DFT results

compound; symmetry; case; method; remark; result; measured
KRhS2; #166; -; BLYP; doubtful: it includes the strain energy of another functional's geometry; formation energy per atom -0.85 eV atom⁻¹; -
rubidium carbodiimide (Rb2CN2); #12; -; DFT-r2SCAN; -; "min. optical phonon freq. at Γ (imag. as negative) 53.77 cm^-1; mean electronic dielectric constant ε∞ 2.697; long-wavelength refractive index n∞ averaged over polarisation directions 1.642"; -
Ni2Al; #140; under 8 GPa; r2SCAN-L; -; V/N 11.5 A^3/atom; -
silicon carbide (SiC); #12; -; PBE0; -; V/N 10.7 A^3/atom; SiC (R3m): volume 10.34 Å³/atom (diffraction)
Al2SeSCl2; #2; -; DFT (LDA); -; formation energy per atom -1.35 eV atom⁻¹; -
Rb2SO2F4; #139; -; r2SCAN+D3(BJ); -; static dielectric constant ε0 5.3; -
ScPt6Zn; P4/mmm; -; PET-OMat-S (machine-learned potential); without LO-TO splitting; highest phonon wavenumber at q = 0 (without LO–TO splitting) 242 cm^-1; -
Zn2SSe; #122; -; MACE-MPA-0 (machine-learned potential); -; V/N 21.9 A^3/atom; -
B2PAs; #115; -; DFT-PBEsol; -; V/N 12.6 A^3/atom; -
rubidium dichloroiodide (RbICl2); #166; -; DFT-PBEsol; -; "mean electronic dielectric constant ε∞ 3.482; long-wavelength refractive index n∞ averaged over polarisation directions 1.866; signed birefringence (nε − nω) 0.497"; -
In2BiSe; #166; -; PBEsol+SOC; -; "density of states within about 0.2 eV of the Fermi energy 0.414 states/eV per atom; ⟨vF⟩ 7.841 10⁵ m/s"; -
WNi3; Pm-3n; -; DFT-HSE06; -; formation energy per atom 0.05 eV atom⁻¹; -